First-principles data

formula	space group	system	method	result	expt.
CsCl-type AlIr	-	-	PBEsol	density 13.62 g/cm^3; average distance from each atom to its closest neighbor 2.589 Å; a-axis lattice constant 2.989 Å; mean distance d_avg of the 8 nearest atoms from the Ir site 2.589 Å	density = 13.709 g/cm³ (X-ray), a = 2.977 Å (B2)
L12 PdFe₃	-	-	PBEsol	density 9.199 g/cm^3; average distance from each atom to its closest neighbor 2.595 Å; a-axis lattice constant 3.671 Å; mean distance d_avg of the 12 nearest atoms from the Fe site 2.595 Å	a = 3.818 Å (diffraction)
Be3 Hg2 Te6 Zn1	P3m1	-	PBE	density 6.196 g/cm^3; average distance from each atom to its closest neighbor 2.558 Å; a-axis lattice constant 4.261 Å; unit cell dimension c 21.47 Å; mean distance d_avg of the 4 nearest atoms from the Be site 2.539 Å	-
B1 ScN	-	+3% uniaxial strain along [001]	PBE	density 4.205 g/cm^3; average distance from each atom to its closest neighbor 2.240 Å; minimum first-shell coordination distance d_min of Sc 2.240 Å; d_max from Sc to its first coordination shell 2.321 Å; average lateral strain -0.590 %	unstrained ScN (cubic, Fm-3m): density = 4.21 g/cm³ (theoretical density)
stannite Cu2CdSnS4	I-42m	-	PBE	density 4.621 g/cm^3; average distance from each atom to its closest neighbor 2.378 Å; a-axis lattice constant 5.634 Å; unit cell dimension c 11.02 Å; mean distance d_avg of the 4 nearest atoms from the S site 2.426 Å	density = 4.778 g/cm³ (stannite, 300 K, X-ray), a = 5.586 Å (298 K)
L11 CoPt	R-3m	-	PBE	density 15.50 g/cm^3; average distance from each atom to its closest neighbor 2.659 Å; a-axis lattice constant 2.701 Å; unit cell dimension c 12.92 Å; minimum distance from Pt to any other atom 2.659 Å	CoPt (P4/mmm): density = 15.5 g/cm³
Cl2 Co1	C2/m	-	rVV10	density 3.449 g/cm^3; average distance from each atom to its closest neighbor 2.450 Å; a-axis lattice constant 6.217 Å; length of lattice vector b 3.560 Å; unit cell dimension c 6.022 Å; β (conventional cell) 110.3 deg	Cl2 Co1 (hexagonal, R-3m): density = 3.36 g/cm³ (298 K)
4H-SiC	-	started as P63mc	PBEsol	density 3.221 g/cm^3; average distance from each atom to its closest neighbor 1.885 Å; a-axis lattice constant 3.078 Å; unit cell dimension c 10.08 Å; minimum distance from Si to any other atom 1.883 Å	density = 3.2 g/cm³ (4-layer polytype, ceramic, sintered, mixed 4H/6H, powder with 1.69 wt% O), a = 3.079, c = 10.073 Å (4H)
Cd2Si2Sb3I3	Cm	-	rev-vdW-DF2	density 5.784 g/cm^3; average distance from each atom to its closest neighbor 2.818 Å; length of lattice vector b 4.050 Å; unit cell dimension c 6.912 Å; β (conventional cell) 94.88 deg; average distance from the Sb site to the atoms in its nearest-neighbour shell 2.875 Å	-
Br2 Cl1 K3	P3m1	P3m1 order with 12% unlike pairs	PBEsol	density 2.570 g/cm^3; average distance from each atom to its closest neighbor 3.224 Å; a-axis lattice constant 4.428 Å; unit cell dimension c 23.78 Å	-
rock-salt YN	-	+1.6% uniaxial strain along [110]	PBE	density 5.766 g/cm^3; average distance from each atom to its closest neighbor 2.440 Å; minimum first-shell coordination distance d_min of N 2.440 Å; d_max from N to its first coordination shell 2.465 Å; average lateral strain -0.303 %	unstrained YN (Fm-3m): density = 5.887 g/cm³ (X-ray)
KH2N	I-4	-	PBEsol	density 1.191 g/cm^3; average distance from each atom to its closest neighbor 1.471 Å; a-axis lattice constant 6.820 Å; unit cell dimension c 13.22 Å; average distance from the K site to the atoms in its nearest-neighbour shell 3.015 Å	KH2N (P21/m): density = 1.64 g/cm³ (298 K)